trigonal SrBi<sub>2</sub>O<sub>6</sub> (#162) (r2SCAN-optimized structure) was studied in mBJ, where its theoretical smallest direct gap equals 2.79 eV. Within an optimally tuned hybrid with spin-orbit coupling, CaTaO2N (Pmc21) (on the r2SCAN structure) is found to have a theoretical smallest direct gap of 2.86 eV. Measurements on CaTaO2N (perovskite, Pnma) find an optical gap of 2.4 eV (powder, 298 K, diffuse reflectance onset). Within PBE+D3, orthorhombic Ba<sub>2</sub>GdInTe<sub>5</sub> (#36) is found to have a theoretical smallest direct gap of 0.68 eV. Within r2SCAN, tetragonal La<sub>4</sub>InSbS<sub>9</sub> (#92) is found to have a theoretical smallest direct gap of 2.68 eV. Experimentally, it has an optical gap of 2.07 eV. zincblende beryllium telluride was studied in HSE06, where its theoretical smallest direct gap equals 4.47 eV. Experiment gives it a smallest direct gap of 4.1 eV (298 K). calcite-type iron borate (structure from r2SCAN with a Hubbard U correction) was studied in GLLB-SC, where its theoretical smallest direct gap equals 5.20 eV. monoclinic molybdenum dioxide (#14) was studied in PBE0, where its theoretical smallest direct gap equals 1.29 eV. Within mTASK, cubic strontium hexaboride (SrB<sub>6</sub>) (#221) (r2SCAN-optimized structure) is found to have a theoretical smallest direct gap of 0.33 eV. Measurements on it find a band gap of 1.15 eV (cubic hexaboride, single crystal, ARPES). Within B3LYP, sinoite (disilicon dinitride oxide) is found to have a theoretical smallest direct gap of 6.82 eV. Within PBEsol, sodium sulphate-V is found to have a theoretical smallest direct gap of 5.11 eV. monoclinic Li<sub>2</sub>SO<sub>4</sub>·H<sub>2</sub>O (#4) (r2SCAN-optimized structure) was studied in QSGW, where its theoretical smallest direct gap equals 11.52 eV. matlockite-type barium chloride fluoride (#129) was studied in PBEsol, where its theoretical smallest direct gap equals 5.22 eV.